DFT results

When Ga4BAs5 (#119) (-1% uniaxial strain along [100]) is calculated with DFT-HSE06, the volume is 20.8 Å³ per atom. We ran DFT (LDA) on ordered AlP0.2Sb0.8 (#160) (at 1.5 GPa) and found that its volume is 26.4 Å³ per atom. We ran PET-OMAD-S+D3(BJ) (machine-learned potential) on In2GaTeSe2 (P3m1) (-1.6% uniaxial strain along [11-20]) and found that its volume is 27.2 Å³ per atom. When Sr2HfO4 (Pbam) (+3% biaxial strain in the (001) plane) is calculated with r²SCAN+D3(BJ)-ATM, the volume is 15.4 Å³ per atom. When ZnSiF6 (#148) is calculated with SevenNet-0 (machine-learned potential), the volume is 12.0 Å³ per atom. When ordered Mg0.5Zn0.5O (#65) is calculated with DFT (LDA), the volume is 12.0 Å³ per atom. We ran PET-OMat-S (machine-learned potential) on TiCu2BaS3Se (#1) and found that its volume is 23.8 Å³ per atom. When In2GaRbCl6 (#146) is calculated with DFT-HSE06, the volume is 31.9 Å³ per atom. We ran revTPSS on CuAu-ordered InCuS2 (#115) and found that its volume is 21.4 Å³ per atom. In the lab, InCuS2 (I-42d) shows a volume of 21.22 Å³/atom (diffraction). We ran PBE0 on M-TaYO4 (#15) and found that its volume is 12.2 Å³ per atom. Experimentally, TaYO4 (P2/c) has a volume of 12.25 Å³/atom (diffraction). When GeNb2GaSb2 (#115) is calculated with DFT (LDA), the volume is 18.3 Å³ per atom. We ran DFT (LDA) on Mo3NbHf2 (#166) and found that its volume is 17.6 Å³ per atom. When In2CuAgNi2 (#156) is calculated with SevenNet-l3i5 (machine-learned potential), the volume is 15.6 Å³ per atom. When LiLaSrSSe2 (#63) is calculated with DFT-r2SCAN, the volume is 26.1 Å³ per atom. We ran DFT-HSE06 on La2AsO2 (#139) and found that its volume is 21.5 Å³ per atom. When D022 Pt3V (+1% biaxial strain in the (100) plane) is calculated with MEAM (force field), the volume is 14.6 Å³ per atom. In experiments on unstrained Pt3V (I4/mmm), the volume is 14.36 Å³/atom (diffraction). We ran HISS on Rh2ZnAl (Fm-3m) (+1% uniaxial strain along [001]) and found that its volume is 13.1 Å³ per atom. When Rh2In3 (P-3m1) (at 8 GPa) is calculated with vdW-DF-cx, the volume is 18.0 Å³ per atom. We ran r²SCAN50 on TeSe3O (#1) (+1% biaxial strain in the (010) plane) and found that its volume is 28.5 Å³ per atom. We ran MEAM (force field) on cubic TiC (-1% uniaxial strain along [111]) and found that its volume is 10.7 Å³ per atom. In experiments on unstrained TiC (Fm-3m), the volume is 10.13 Å³/atom (diffraction). We ran DFT (LDA) on InPd (#198) and found that its volume is 16.9 Å³ per atom. When ZrTi5C6 (P4/mmm) is calculated with PET-MAD-S 1.6 (machine-learned potential), the volume is 10.8 Å³ per atom. When Ta2CN (#156) is calculated with DFT-r2SCAN, the volume is 13.5 Å³ per atom. When ordered In0.25Ga0.75P0.5As0.5 (#156) (at 4 GPa) is calculated with PET-MAD-S 1.6 (machine-learned potential), the volume is 21.7 Å³ per atom. We ran DFT-PBEsol on Zn2Cd4Se3STe2 (#5) and found that its volume is 27.4 Å³ per atom. When Al2PtBa (#160) is calculated with DFT-r2SCAN, the volume is 25.5 Å³ per atom. When Sc2S3 (#71) is calculated with PET-OMAD-S (machine-learned potential), the volume is 20.7 Å³ per atom. When TlRbS (#156) is calculated with PBEsol+D3(BJ), the volume is 31.6 Å³ per atom. We ran DFT-PBEsol on ZnCd3Mg2S6 (#115) and found that its volume is 23.0 Å³ per atom. We ran PET-OMat-S (machine-learned potential) on Sr2CdBi2 (Cmc21) and found that its volume is 36.4 Å³ per atom. We ran BEEF-vdW on PbCaSr2Te4 (#10) (+1% uniaxial strain along [001]) and found that its volume is 37.3 Å³ per atom. When Cd4ZnBeS6 (#8) is calculated with DFT-r2SCAN, the volume is 22.1 Å³ per atom.